CrPSe4, sheet, +2.4% biaxial strain in its plane / GGA-PBEsol / VBM depth below vacuum 5.33 eV
Ta2Nb3TiC6 in Pm, -3.6% uniaxial strain parallel to [010] / GGA-PBE / density of electronic states g(E) within roughly 0.4 eV on either side of the Fermi level 0.340 states/eV per atom
Ge2Y2Te5 in P-3m1 / rev-vdW-DF2 / mass per unit volume 5.739 g/cm3 / nearest-neighbor distance averaged over all atoms 2.991 Å / unit cell dimension a 4.297 Å / cell length c 17.39 Å / avg. NN distance at the Y site (6 neighbors) 3.088 Å
wurtzite SiC, initial structure: wurtzite / AM05 / calculated minimum vertical band gap 3.834 eV [lab value: SiC (cubic, F-43m): smallest direct gap = 6.0 eV (300 K)]
Zn2GeSe3 in P3m1 / DFT-LDA / mean atomic volume 24.2 Å^3/atom
Ti4GeSi7 in C2, -3% uniaxial strain along [001] / rev-vdW-DF2 / density of electronic states g(E) within roughly 0.4 eV on either side of the Fermi level 0.323 states/eV per atom
Co5Cu3 in P-6m2, -1.2% biaxial strain in the (0001) plane / GGA-PBE / lattice strain perpendicular to the (0001) planes 0.759 %
BaCaTi2O6 in P4/mmm, -0.8% uniaxial strain parallel to [110] / CHGNet 0.3.0 (machine-learned potential) / strain energy 0.570 meV/atom / uniaxial stress σ (positive in tension) -1.835 GPa
PbI2, freestanding sheet, +2% in-plane biaxial strain / GGA-PBEsol / nearest-neighbor distance averaged over all atoms 3.227 Å / thickness d from the bottommost to the topmost atom 3.617 Å / shortest Pb nearest-neighbour distance 3.227 Å / distance from lead to the furthest atom in its first coordination sphere 3.227 Å
Mn2Se3O9 in P6_3/m / PBE+U / enthalpy of formation -1.48 eV atom⁻¹
MgInGa in I-4m2 / PET-MAD-S 1.6 (machine-learned potential) / elastic stiffness c11 42.90 GPa / elastic stiffness c12 34.57 GPa / elastic stiffness c13 38.55 GPa / elastic stiffness c33 41.66 GPa / elastic stiffness c44 -15.20 GPa
HgZnSe2 in R3m / PET-OMAD-S (machine-learned potential) (remark: without LO-TO splitting) / highest Γ-point phonon frequency 208 cm-1
D022 VNi3 in I4/mmm, external pressure of 16 GPa / MEAM (force field) / mean atomic volume 11.2 Å^3/atom [lab value: VNi3 (I4/mmm) at ambient pressure: volume = 11.31 Å³/atom (diffraction)]
sudburyite (PdSb), +1.5% (10-10) biaxial strain / GGA-PBE / lowest optical-branch frequency at the BZ center (negative for an imaginary mode) 78.34 cm-1
ZrBeSi in P6_3/mmc, +1.5% (10-10) biaxial strain / CHGNet 0.3.0 (machine-learned potential) / strain energy 3.262 meV/atom / average in-plane normal stress (+ tensile, − compressive) 2.387 GPa
Mo2SSeTe2 in Cm / SevenNet-0 (machine-learned potential) (remark: doubtful: it includes the strain energy of another functional's geometry) / enthalpy of formation -0.55 eV atom⁻¹